DFT results

Within G0W0 with spin-orbit coupling, perovskite BiInO3 (space group No. 33) is found to have a computed energy band gap of 4.01 eV.

BaPd2S3 (space group P21/m) was studied in DD-r2SCANH with spin-orbit coupling, where its computed energy band gap equals 1.62 eV.

Within HSE06+D3, Na2PtSe2 (space group No. 36) is found to have a computed energy band gap of 1.85 eV.

Within HSE06, GdCuO2 (space group No. 166) is found to have a computed energy band gap of 3.89 eV.

Within r2SCAN0, CaRh2O4 (space group No. 62) is found to have a computed energy band gap of 3.93 eV.

Within HSE06+D3, chalcopyrite CuGaTe2 is found to have a computed energy band gap of 1.58 eV. In experiments on it, the band gap is 1.23 eV (chalcopyrite).

Mg2In2S5 (space group No. 164) was studied in HSE06, where its computed energy band gap equals 2.15 eV.

KIn5S8 (space group No. 8) was studied in an optimally tuned hybrid with spin-orbit coupling, where its computed energy band gap equals 2.68 eV.

beta-HgCrO4 was studied in DD-RSH-CAM with spin-orbit coupling, where its computed energy band gap equals 3.99 eV.

Within HSE06, In4AsP3 (space group No. 38) is found to have a computed energy band gap of 1.04 eV.

Sr5P8 (space group No. 12) (start: r²SCAN) was studied in GW (G0W0 from r2SCAN), where its computed energy band gap equals 2.10 eV.

Within DD-r2SCANH with spin-orbit coupling, SrSi6N8 (space group No. 44) is found to have a computed energy band gap of 5.38 eV. In the lab, it shows a band gap of 3.6 eV (powder, diffuse reflectance edge).

CsNbCl6 (space group C2/c) was studied in HSE06, where its computed energy band gap equals 3.40 eV.

Sr4ZrN4 (space group No. 2) was studied in r2SCAN+rVV10, where its computed energy band gap equals 1.24 eV.

SiSe (space group Pnma) was studied in HSE06 with spin-orbit coupling, where its computed energy band gap equals 0.43 eV.

ZnAlPS (space group No. 160) was studied in DD-RSH-CAM with spin-orbit coupling, where its computed energy band gap equals 3.31 eV.

Within HSE06+D3, RbSbBrF3 (space group P-1) is found to have a computed energy band gap of 4.80 eV.

Within rev-vdW-DF2, Ba3GaN (space group No. 74) (no spin) is found to have a computed energy band gap of 0.00 eV.

Within HSE06, CdIn2GeN4 (space group No. 31) is found to have a computed energy band gap of 1.39 eV.

Bi2MgTiO6 (space group P21/c) was studied in r2SCAN, where its computed energy band gap equals 2.55 eV.

LiYTe2 (space group No. 166) was studied in HSE06, where its computed energy band gap equals 1.67 eV.

B-Ta2O5 (space group No. 15) was studied in HSE06, where its computed energy band gap equals 4.73 eV. As measured, Ta2O5 (phase not stated) has a band gap of 4.2 eV (300 K).

Be2Sn2SbP3 (space group C2) was studied in HSE06, where its computed energy band gap equals 0.95 eV.

Within HSE06+D3, KInSe2 (space group No. 43) is found to have a computed energy band gap of 2.46 eV. In experiments on KInSe2 (C2/c), the optical gap is 2.71 eV (at an unstated temperature, from a Tauc plot of absorption, on a film).

Within HSE06, SbO(PO4) (space group No. 15) is found to have a computed energy band gap of 4.90 eV.

Within an optimally tuned hybrid, Ca2Ti3O8 (space group No. 12) is found to have a computed energy band gap of 4.98 eV.

CrTiTe4 (space group No. 12) was studied in r2SCAN, where its computed energy band gap equals 0.00 eV.

AgZnGaTe3 (space group No. 8) was studied in G0W0 with spin-orbit coupling, where its computed energy band gap equals 1.00 eV.

Within r2SCAN0, Ba2BiTaO6 (space group C2/m) is found to have a computed energy band gap of 4.49 eV. When Ba2BiTaO6 (R-3) is measured, the band gap is 3.2 eV (film, 40 nm, optical absorption).

ScAlCO (space group No. 166) was studied in HSE06, where its computed energy band gap equals 1.19 eV.

Within DD-r2SCANH with spin-orbit coupling, Ba2HfO4 (space group No. 139) is found to have a computed energy band gap of 5.78 eV.

Within HSE06, wurtzite GaAs is found to have a computed energy band gap of 1.29 eV. In experiments on GaAs (zincblende, F-43m), the band gap is 1.43 eV.